Crystal  Space group  Case  Functional  Remark  Result  experimental value
LaAg5Zn7  C2  neutral Ag vacancy (site 1 of 3), 26-atom cell  HISS  -  density of states within about 0.4 eV of the Fermi level 0.294 states/eV per atom  -
hexagonal ScRuSi  -  -  DFT-r2SCAN  -  lattice constant a 6.893 Å; lattice constant c 3.358 Å  a = 6.878, c = 3.375 Å (hexagonal Fe2P-type (ZrNiAl-type), 300 K, powder XRD)
stannite Cu2CoGeS4  -  Ge-site B, 1 in 4  DFT-HSE06  not the ground state; doubtful: it includes the strain energy of another functional's geometry  substitution energy 1.03 eV  -
Au1 C2 Ti4 Zn1  P-6m2, #187  Zn-site Sn, 1 in 4  DFT-PBEsol  -  density of states within about 0.4 eV of the Fermi level 0.651 states/eV per atom  -
Br2 F1 Y1  P6_3/mmc, #194  two-dimensional (2D) nanosheet, 3 layers  rSCAN  -  electron affinity 3.48 eV  -
ScIn2Ga2N5  Cm  neutral In-on-Ga antisite (site 2 of 2), 30-atom cell  AM05  -  calculated widest gap near the Fermi level 1.102 eV; calculated gap between filled and empty levels 1.102 eV  -
Ca1 Hf2 O6 Sr1  Imm2, #44  neutral vacancy on the O sublattice (site 1 of 3), 30-atom cell  DFT-r2SCAN  -  mean outward shift of the defect site's first shell of neighbours -0.002 Å; largest shift of a host atom 0.225 Å  -
Co6ZrSi4  P-6m2  neutral Si vacancy (9-fold site), 33-atom cell  BLYP  -  density of states within about 0.4 eV of the Fermi level 0.841 states/eV per atom  -
Br1 H1 Na2 O1(010) surface  P2_1/m, #11  3.7 Å film  HISS+SOC  -  ionization potential 7.42 eV  -
K1 S1 Tl1(100) surface  P2_1/m, #11  22.2 Å film  r2SCAN+SOC  -  ionization potential 3.46 eV  -
wolframite-type ScNbO4  -  Sc-site Ca, 1 in 4  DFT-PBEsol  -  net spin moment of the cell 0.999 μB; largest spin moment on one atom 0.090 μB  -
Ga1 Ge1 Mn1  I4/mmm, #139  -  r2SCAN+rVV10  -  density of states within about 0.4 eV of the Fermi level 0.484 states/eV per atom; spin polarisation near the Fermi level -18.46 %; largest spin moment on one atom 3.287 μB  Ga1 Ge1 Mn1 (Cu2Sb type, P4/nmm): ordered moment 1.66 μB (for Mn, M(I) site)
Pd2 Pt1 Zn3 Zr3  P-62m, #189  -  PET-OMat-S (machine-learned potential)  -  formation energy -0.65 eV per atom  -
Hf3 Pd2 Ti1  P4mm, #99  -  MACE-MPA-0 (machine-learned potential)  -  volume 18.7 Å³ per atom  -
Hf6 P1 Si2(10-10) surface  P-62m, #189  6.2 Å film  DFT-r2SCAN  -  work function 3.99 eV  -
Sc2Fe3Ir  R-3m  neutral Sc-on-Ir antisite, 24-atom cell  DFT-HSE06  -  density of states within about 0.4 eV of the Fermi level 0.389 states/eV per atom; spin polarisation near the Fermi level -24.31 %; net spin moment of the cell 23.1 μB; largest spin moment on one atom 3.018 μB  -
Mo2 Se6 Ti1  P3m1, #156  Se-site Te (site 6 of 6), 1 in 24  PET-OMat-S (machine-learned potential)  doubtful: it includes the strain energy of another functional's geometry  substitution energy 0.56 eV  -
Pd8 Pt1 Sn2(001) surface  Immm, #71  5.9 Å film  DFT-PBEsol  -  work function 4.91 eV  -
Au3In4Bi3  P3m1  -  r2SCAN+SOC  -  calculated band gap 0.00 eV  -
Ba1 F6 V2(10-11) surface  P-31m, #162  14.3 Å film  DFT-r2SCAN  not the ground state  surface energy 0.56 J/m²  -
Co5 Rh2 Ru3  P3m1, #156  -  MACE-MPA-0 (machine-learned potential)  -  formation energy 0.11 eV per atom  -
Mg1 Si1 Sr1(100) surface  Pnma, #62  15.5 Å film  HSE12s  -  calculated smallest direct gap 0.208 eV  -
ZrPdGe  Pnma  (001) surface, 11.5 Å film  HSE12+SOC  -  work function 3.52 eV  -
TaVN  P3m1  -  optPBE-vdW  -  calculated band gap 0.00 eV  -
Ga1 O8 Ru1 Sr4  Cmmm, #65  neutral vacancy on the O sublattice (next to 1 Ga), 28-atom cell  DFT-HSE06  not the ground state; doubtful  calculated widest gap near the Fermi level 1.589 eV  -
In1 Mg2 N1(11-20) surface  R-3m, #166  8.0 Å film  DFT-r2SCAN  -  surface energy 1.16 J/m²  -
SnGeSi4  P-3m1  neutral Ge interstitial, 36-atom cell, from the pure elements  PET-OMat-S (machine-learned potential)  -  formation energy 2.55 eV  -
Ba2 Cu1 O3  Immm, #71  Cu-site Pd, 1 in 5  DFT-HSE06  -  density of states within about 0.4 eV of the Fermi level 0.051 states/eV per atom  -
Fe2 K2 O5 Rb4  Cm, #8  neutral vacancy on the O sublattice (site 3 of 3), 26-atom cell, from the pure elements  DFT-PBEsol  doubtful  formation energy 4.73 eV  -
Ir2 Ni1(001) surface  I4/mmm, #139  21.6 Å film  DFT (LDA)  doubtful: it includes the strain energy of another functional's geometry  surface energy 3.68 J/m²  -
Fe2 Pt3(100) surface  Fdd2, #43  9.2 Å film  DFT-r2SCAN  -  density of states within about 0.2 eV of the Fermi level 0.636 states/eV per atom; spin polarisation near the Fermi level -48.88 %; largest spin moment on one atom 3.445 μB  -
Ba3Zn2P4  C2/m  In substituting for Zn, 1 in 8  r2SCAN+D3(BJ)  doubtful: it includes the strain energy of another functional's geometry  substitution energy 0.42 eV  -